First-principles data

Cs₃Mn₃V₄O₁₆ in P1̄
functional: r2SCAN+U
remark: the magnetic order is undecided
site magnetic moment (max.): 3.36 μ_B
magnetisation μ0M: 0.32 T
ferromagnetic stabilization energy relative to the lowest competing magnetic order: 0.0 meV per magnetic atom

K₃NiSiO₅ in C2/m
functional: r2SCAN
volume: 17.8 A^3/atom

UWB₄ in Cmmm
functional: r2SCAN
modulus of rigidity: 205 GPa
Young's modulus E: 479 GPa

CrRuSbO₆ in P4₂nm
functional: r2SCAN+U
volume: 10.7 A^3/atom

FeCoB in Fmmm
functional: PBE
site magnetic moment (max.): 1.90 μ_B
magnetisation μ0M: 1.30 T
magnitude of the spin polarization at the Fermi level: 20 %
ferromagnetic stabilization energy relative to the lowest competing magnetic order: 68 meV per magnetic atom

La₂Cu₂Br in R3̄m
functional: PBE
volume: 26.3 A^3/atom

ScMg₂Ni in Cmcm
functional: PBE
magnetization M: 0.00 μB/atom

Ru₂TiIn in Fm3̄m
functional: r2SCAN
magnetization M: 0.00 μB/atom

LiTlCr₂S₄ in Imma
functional: PBE
mass density: 4.93 g cm⁻³
formation energy ΔEcp relative to the most competing phases: 151 meV/atom
crystal binding energy relative to isolated atoms: 3.68 eV per atom
Fermi-level density of states: 0.11 per eV per atom

Sr₂IrNbO₆ in P2₁/m
functional: r2SCAN
formation energy from the elements: -2.59 eV per atom

BaMn2Sb2 in I4/mmm
functional: PBE
site magnetic moment (max.): 3.70 μ_B
magnetisation μ0M: 0.00 T
ferromagnetic stabilization energy relative to the lowest competing magnetic order: -286 meV per magnetic atom
expt.: ordered moment = 3.83 μB (for Mn, at 6 K, by neutron diffraction, on a single crystal)

HgSb in Pbca
functional: r2SCAN
volume: 30.4 A^3/atom

MgPb₅ in R3̄c
functional: r2SCAN
volume: 29.7 A^3/atom

LiScSi₂O₆ in C2/c
functional: PBE
mass density: 2.97 g cm⁻³
formation energy ΔEcp relative to the most competing phases: 1 meV/atom
crystal binding energy relative to isolated atoms: 6.27 eV per atom

RbKTe in P63/mmc
functional: r2SCAN+rVV10
mass density: 3.62 g cm⁻³
formation energy ΔEcp relative to the most competing phases: 13 meV/atom
crystal binding energy relative to isolated atoms: 2.63 eV per atom

zinc metavanadate in P1̄
functional: r2SCAN
volume: 24.3 A^3/atom
expt.: ZnV2O6 (C2): volume = 11.07 Å³/atom (diffraction)